Simulation summary

EAM (force field) run on AlCu [R-3m] (remark: doubtful: it relaxed to a cell whose proportions differ from the given one's by over 8%) finished: volume per atom = 14.4 Å³ per atom; vs experiment: AlCu (C2/m): volume 14.03 Å³/atom (diffraction)
PET-MAD-S 1.6 (machine-learned potential) run on Zn6SeTe5 [P-3m1, trigonal] finished: volume per atom = 22.7 Å³ per atom
EAM (force field) run on AgAl3 [I4/mmm, tetragonal] finished: volume per atom = 16.7 Å³ per atom
PBE run on Ga4N2PAs [P3m1], +0.75% uniaxial strain along [0001] finished: volume per atom = 16.8 Å³ per atom
PET-OMAD-S+D3(BJ) (machine-learned potential) run on Ge3Si3N8 [Pm, monoclinic], -3% strain applied along the [001] axis finished: volume per atom = 11.1 Å³ per atom
PW91 run on LiScNb2O6 [P4/mmm, tetragonal] finished: volume per atom = 12.6 Å³ per atom
r2SCAN run on MoP [P-6m2], +2% biaxial strain in the (10-10) plane finished: volume per atom = 14.8 Å³ per atom; vs experiment: unstrained MoP (P-6m2): volume 14.35 Å³/atom (diffraction)
PET-MAD-S 1.6 (machine-learned potential) run on Y6ScAlN8 [P2/m, monoclinic] finished: volume per atom = 13.5 Å³ per atom